{"formula": "Ag2InGaSe4", "sg": "I-42m", "xc": "HSE06", "calculated Eg (direct) [eV]": 0.836, "lab value": "AgGa0.5In0.5Se2 (alloy, I-42d): band gap 1.4 eV (optical transmission edge)"}